{"compound": "Al2HfSc4", "space_group": "R-3m", "method": "SevenNet-l3i5 (machine-learned potential)", "average volume per atom [Å³ per atom]": 21.2}
{"compound": "Al2CuNi2Pt", "space_group": "P4mm", "method": "r2SCAN meta-GGA", "average volume per atom [Å³ per atom]": 12.3}
{"compound": "Y4N2S2Se", "space_group": "C2/m", "method": "GGA-PBEsol", "average volume per atom [Å³ per atom]": 21.2}
{"compound": "Al4P3N", "space_group": "Pm-3m", "method": "r2SCAN meta-GGA", "average volume per atom [Å³ per atom]": 14.2}
{"compound": "CsGaH4", "space_group": "Pnma", "method": "r2SCAN meta-GGA", "average volume per atom [Å³ per atom]": 19.3}
{"compound": "HgNa2Se2", "space_group": "I4/mmm", "method": "DFT-LDA", "average volume per atom [Å³ per atom]": 27.3}
{"compound": "Ruddlesden-Popper Sr3Fe2O6", "space_group": "I4/mmm", "method": "GGA-PBEsol", "remark": "not the ground state", "average volume per atom [Å³ per atom]": 13.2}
{"compound": "Rh2TiGe", "space_group": "I4/mmm", "method": "GGA-PBEsol", "average volume per atom [Å³ per atom]": 13.9}
{"compound": "AlSCl", "space_group": "P3m1", "method": "PET-MAD-S 1.6+D3(BJ) (machine-learned potential)", "average volume per atom [Å³ per atom]": 23.0}
{"compound": "V2Mg2SrO8", "space_group": "R3m", "method": "r2SCAN meta-GGA", "average volume per atom [Å³ per atom]": 12.5}
{"compound": "Bi3In4SbS8", "space_group": "R-3m", "method": "MACE-MPA-0 (machine-learned potential)", "average volume per atom [Å³ per atom]": 25.9}
{"compound": "InCe2Ge2", "space_group": "P4/mbm", "method": "r2SCAN meta-GGA", "remark": "doubtful", "average volume per atom [Å³ per atom]": 25.0, "measured": "volume = 25.06 Å³/atom (diffraction)"}
{"compound": "Ir3Ta", "space_group": "R-3m", "method": "SevenNet-0 (machine-learned potential)", "average volume per atom [Å³ per atom]": 15.2, "measured": "Ir3Ta (Pm-3m): volume = 14.70 Å³/atom (diffraction)"}
{"compound": "Zr2MnIn2Se6", "space_group": "C2/m", "method": "GGA-PBEsol", "average volume per atom [Å³ per atom]": 25.2}
{"compound": "Ru4Zr5Sc", "space_group": "P4/mmm", "method": "PET-OMat-S (machine-learned potential)", "average volume per atom [Å³ per atom]": 18.7}
{"compound": "Ru2MnTa3", "space_group": "P4/mmm", "method": "r2SCAN+rVV10", "average volume per atom [Å³ per atom]": 15.1}
{"compound": "Mo2W2NbTa2", "space_group": "Amm2", "method": "r2SCAN meta-GGA", "average volume per atom [Å³ per atom]": 16.6}
{"compound": "delafossite CoPdO2", "method": "PET-OMat-S (machine-learned potential)", "average volume per atom [Å³ per atom]": 10.5}
{"compound": "Pb6Te3SeBr4", "space_group": "P1", "method": "PET-MAD-S 1.6 (machine-learned potential)", "average volume per atom [Å³ per atom]": 37.9}
{"compound": "CoMn2O6", "space_group": "C2/m", "method": "r2SCAN+D3(BJ)", "remark": "not the ground state", "average volume per atom [Å³ per atom]": 10.4}
{"compound": "AgScCs2F6", "space_group": "Fm-3m", "method": "HSE06 hybrid DFT", "average volume per atom [Å³ per atom]": 18.7}
{"compound": "Mn4Ga4Al3In", "space_group": "Imm2", "method": "GGA-PBEsol", "average volume per atom [Å³ per atom]": 16.0}
{"compound": "Ta3Ru3GeSi2", "space_group": "P-62m", "method": "N12", "average volume per atom [Å³ per atom]": 14.7}
{"compound": "GaInAsSb", "space_group": "P4mm", "method": "r2SCAN meta-GGA", "average volume per atom [Å³ per atom]": 26.0}